Computed values

Compound	Space group	System	Method	Remark	Result	measured
Cd6S3Se2Te	P31m	-	r2SCAN	-	a-axis length 7.440 angstrom; unit cell dimension c 7.019 angstrom; density 5.212 g cm⁻³; average nearest-neighbor distance 2.591 angstrom	-
NaSnCl3	Cmc21	on the lattice of NaSnBr3	HSE06	-	theoretical bandgap energy 3.45 eV	-
AgPtCuAl	Pmmm	-	PBEsol	without LO-TO splitting	highest Γ-point phonon frequency 255 cm-1	-
MgNi2Cu3	P6/mmm	-	PET-OMat-S (machine-learned potential)	-	elastic constant C44 55.83 GPa; ν_H 0.283; longitudinal sound velocity v_l (polycrystalline) 5.415 km s⁻¹; speed of sound (shear waves, polycrystal) 2.980 km s⁻¹; elastic Debye temperature θ_D 416.8 K	-
Cu2ZnSnSe3S	Cm	-	r2SCAN	-	mean bond length at the S site for 4-fold coordination 2.348 angstrom; mean bond length at the Se site for 4-fold coordination 2.470 angstrom	-
Ru2RhAl3	Cmmm	cell parameters taken from Ru2NiAl3	r2SCAN	without LO-TO splitting	highest Γ-point phonon frequency 377 cm-1	-
Sr2Ga3Al4Si	P-4m2	-	MACE-MPA-0 (machine-learned potential)	-	incompressibility 49 GPa	-
ordered Zr0.5Ti0.5Se2	P2/m	uniaxial strain ε = -2% along [010]	r²SCAN+D3(BJ)	-	atomic volume 23.4 Å^3/atom	unstrained Zr0.5Ti0.5Se2 (P2/m): volume = 23.13 Å³/atom (diffraction)